DFT results

Task: estimate the RPBE result for CaPbTe2 in R-3m, no. 166.
Answer: calculated band-gap energy 1.52 eV

Q: What does r2SCAN+rVV10 give for CrB4 in Immm?
A: The calculated band-gap energy is 0.00 eV.

Q: What does DFT (LDA) give for AlGa7N8 in P3m1?
A: The calculated band-gap energy is 2.35 eV.

Q: What does DFT (PBEsol) give for PbTiCl6 in R3?
A: The calculated band-gap energy is 2.00 eV.

Task: estimate the PW91 result for a (001) film of TiSi2 (about 7 Å thick, with Ta for the outermost Si).
Answer: calculated band-gap energy 0.00 eV

Task: estimate the DFT (r2SCAN) result for α-NaVO3 in C2/c, no. 15.
Answer: calculated band-gap energy 3.60 eV
In experiments on NaVO3 (C2/c), the band gap is 3.1 eV (powder, 295 K, diffuse reflectance).

Q: What does PBE0 give for chalcopyrite AgGaTe2?
A: The calculated band-gap energy is 1.75 eV.
As measured, it has a band gap of 1.31 eV (chalcopyrite, 300 K, direct).

Q: What does r2SCAN+rVV10 give for Cs2AgVO4 in Cmc2_1, no. 36?
A: The calculated band-gap energy is 3.13 eV.

Q: What does DFT (LDA) give for tetragonal HfO2(1 0 0) (9.0 Å thick film)?
A: The calculated band-gap energy is 3.07 eV.
As measured, bulk HfO2 (amorphous) has a band gap of 5.7 eV (electron energy loss spectroscopy).

Q: What does DFT (PBEsol) give for a thin film exposing the (001) face of TiGeSi (film thickness ~9 Å, plane indexed on the ordered lattice, V replacing the outermost Ge atoms)?
A: The calculated band-gap energy is 0.00 eV.

Q: What does HSE06@PBE give for rutile-type SiO2(1 1 0) (14.8 Å thick film)?
A: The calculated band-gap energy is 5.91 eV.
When bulk SiO2 (P42/mnm) is measured, the optical gap is 8.75 eV (single crystal, 290 K, optical absorption threshold).

Q: What does PBE0@PBE give for Al4BSb3As2 in Cm, no. 8?
A: The calculated band-gap energy is 1.95 eV.

Task: estimate the PBE+D3 result for rhombohedral LaAlO3(11-20) (5.4 Å thick film).
Answer: calculated band-gap energy 3.78 eV
In the lab, bulk LaAlO3 (rhombohedral perovskite, R-3c) shows a band gap of 5.5 eV (single crystal, 300 K, VUV optical absorption).

Q: What does hybrid DFT (HSE06) give for the (010) surface of HfSnO4 in Cmmm (10.4 Å film)?
A: The calculated band-gap energy is 2.87 eV.

Q: What does DFT (PBE) give for Pd6TeSe5 in R32, no. 155?
A: The calculated band-gap energy is 0.00 eV.

Task: estimate the HSE06@PBE result for Cd2ZnS2Se(11-20) in P3m1, no. 156 (4.1 Å thick film).
Answer: calculated band-gap energy 3.08 eV